Calculated properties

rev-vdW-DF2 predicts that FeOCl (ferric oxychloride) [#13] (uniaxial strain ∥ [100]: +1%) has a volume of 16 Å3/atom. Measurements on unstrained FeOCl (Pmmn) find a volume of 16.47 Å³/atom (diffraction).